Q: What does PBE+D3(BJ) give for Li2P3 in C2/m, no. 12?
A: The volume is 18 Å³ per atom.

Task: estimate the PBE+D3 result for InZnAs in F-43m.
Answer: calculated band gap 0.0 eV

Q: What does SevenNet-0 (machine-learned potential) give for Co3Cu4Ti in P3m1?
A: The bulk modulus is 124 GPa.

Q: What does DFT (PBEsol) give for CrHf4NbN6 in P-3m1, no. 164?
A: The magnetic moment is 0.1 μB per atom.

Q: What does DFT (PBEsol) give for TiTaAl4 in Amm2, no. 38 (-2% axial strain in the [010] direction)?
A: The longest distance from Ta to its first shell of neighbours is 2.985 Å and the mean transverse strain is 0.573 %.

Task: estimate the DFT (r2SCAN) result for a sheet of Mo4SSeTe6 (+3% biaxial strain in its plane) (remark: doubtful).
Answer: work function 5.0 eV

In the lab, Al (Fm-3m) shows a bulk modulus of 75.5 GPa (293 K, 99.99% purity).
Q: What does DFT (r2SCAN) give for fcc Al?
A: The bulk modulus is 93 GPa.

In experiments on unstrained ScRu (Pm-3m), the volume is 16.43 Å³/atom (diffraction).
Task: estimate the DFT (PBE) result for B2 ScRu in Pm-3m (+3% uniaxial strain along [110]).
Answer: volume 17 Å³ per atom

Task: estimate the SCAN result for In5GaNAs5 in Cm, no. 8 (+1.5% axial strain in the [001] direction).
Answer: volume 25 Å³ per atom

Q: What does HSEsol give for AlNbO4 in P-4m2?
A: The calculated band gap is 3.5 eV.

Q: What does DFT (PBEsol) give for AgAuS in Cmcm, no. 63?
A: The volume is 20 Å³ per atom.

In experiments on As2Se3 (C2/m), a = 13.37, b = 3.73, c = 9.31 Å (powder, diffraction, on the paper's own axes). In experiments on As2Se3 (amorphous), the density is 4.62 g/cm³ (bulk glass).
Q: What does r²SCAN+D3(BJ) give for As2Se3 in C2/m, no. 12?
A: The density is 5.343 g/cm³, the mean distance to the nearest neighbour is 2.481 Å, the lattice constant a is 13.64 Å, the lattice constant b is 3.731 Å, the lattice constant c is 9.484 Å and the β of the conventional cell is 94.94 °.

Q: What does PET-MAD-S 1.6 (machine-learned potential) give for Cs2AgAsBr6 in P4/mmm, no. 123 (remark: without LO-TO splitting)?
A: The highest zone-center phonon is 168 cm⁻¹.

Task: estimate the PBE+U result for Ba2MnAs2O9 in P21/m.
Answer: volume 16 Å³ per atom

Task: estimate the PBE+D3(BJ) result for Al3B5N8 in Pm, no. 6.
Answer: lattice constant a 4.719 Å, lattice constant b 2.669 Å, lattice constant c 12.34 Å, density 2.640 g/cm³, mean distance to the nearest neighbour 1.528 Å and β of the conventional cell 90.67 °

Q: What does SevenNet-0 (machine-learned potential) give for GeSSe in P1, no. 1 (remark: doubtful: it relaxed to a cell whose proportions differ from the given one's by over 8%)?
A: The shear modulus (Hill average) is 8.84 GPa, the Young's modulus (Hill average) is 22.24 GPa, the highest zone-centre vibration of the computed cell is 348.5 cm⁻¹, the energy relative to the I212121 order is -0.511 meV/atom, the Poisson's ratio (Hill average) is 0.258 and the longitudinal speed of sound in a polycrystal is 2.703 km/s.

Q: What does DFT (PBE) give for RuNiAl2 in Pmn21?
A: The density is 6.323 g/cm³, the mean distance to the nearest neighbour is 2.502 Å, the lattice constant a is 2.836 Å, the lattice constant b is 6.275 Å, the lattice constant c is 6.308 Å and the mean distance from the Al site to its 8 nearest neighbours is 2.596 Å.

Task: estimate the DFT (r2SCAN) result for TaSi2 in Fddd.
Answer: density of states within about 0.2 eV of the Fermi level 0.234 states/eV per atom

Task: estimate the DFT (LDA) result for Al2PAs in P3m1 (+3% uniaxial strain along [0001], other dimensions held) (remark: without LO-TO splitting).
Answer: highest zone-center phonon 438 cm⁻¹

Task: estimate the HSE06@PBE result for MgLu2O4 in I4/mmm, no. 139 (at p = 1.5 GPa).
Answer: calculated band gap 5.2 eV

Task: estimate the DFT (PBE) result for NbWS4 in P-6m2, no. 187 (remark: doubtful: it includes the strain energy of another functional's geometry).
Answer: formation energy -0.9 eV per atom

Task: estimate the PET-OMAD-S (machine-learned potential) result for BiGaTa2Se8 in P2, no. 3 (remark: doubtful: it includes the strain energy of another functional's geometry).
Answer: formation energy -0.5 eV per atom

Task: estimate the DFT (PBEsol) result for SrBi2Ta2O9 in I4/mmm, no. 139 (at p = 6 GPa).
Answer: hole mass (harmonic mean over directions) 1.413 m_e

Q: What does DFT (PBE) give for PbGe7 in Pmm2, no. 25?
A: The density is 5.707 g/cm³, the mean distance to the nearest neighbour is 2.527 Å, the lattice constant a is 4.171 Å, the lattice constant b is 13.74 Å, the lattice constant c is 7.267 Å and the mean distance from the Pb site to its 4 nearest neighbours is 2.733 Å.

Q: What does SevenNet-0+D3(BJ) (machine-learned potential) give for antiperovskite Ca3SnO in Pm-3m?
A: The formation energy is -1.8 eV per atom.

Task: estimate the MACE-MPA-0 (machine-learned potential) result for Hf3ZrO8 in Amm2, no. 38 (under +5.4% shear between [010] and [100]).
Answer: energy relative to the unstrained cell 18.20 meV/atom and shear stress 9.428 GPa

Task: estimate the Tersoff (force field) result for GeSi5 in I-4m2, no. 119 (-1.5% (001) biaxial strain).
Answer: energy relative to the unstrained cell 4.194 meV/atom and mean in-plane stress, positive in tension -2.210 GPa

In experiments on FeNi (alloy, Fm-3m) at ambient pressure, the saturation moment per atom is 1.64 μB (magnetic induction).
Task: estimate the WC result for L10 FeNi (at p = 10 GPa).
Answer: magnetic moment 1.6 μB per atom

Q: What does PBE+D3 give for Ga4AlAs5 in Imm2, no. 44 (remark: doubtful: it includes the strain energy of another functional's geometry)?
A: The formation energy is -0.4 eV per atom.

Task: estimate the DFT (LDA) result for SnSiC2 in P-4m2, no. 115 (remark: without LO-TO splitting).
Answer: highest zone-center phonon 723 cm⁻¹

Task: estimate the DFT (PBEsol) result for GeSnO4 in Cmmm, no. 65 (remark: without LO-TO splitting).
Answer: highest zone-center phonon 773 cm⁻¹

Experiment gives unstrained AlP (sphalerite, F-43m) an electronic permittivity of 7.5 (derived from refractive index measurements). Experiment gives unstrained AlP (zincblende, F-43m) a refractive index of 3 (298 K).
Task: estimate the DFT (PBEsol) result for zinc-blende AlP in F-43m, no. 216 (+1% (001) biaxial strain).
Answer: lowest optical phonon at the zone centre (negative if imaginary) 429.1 cm⁻¹, mean electronic relative permittivity 8.323, long-wavelength refractive index (mean over directions) 2.885 and birefringence (extraordinary less ordinary index) -0.019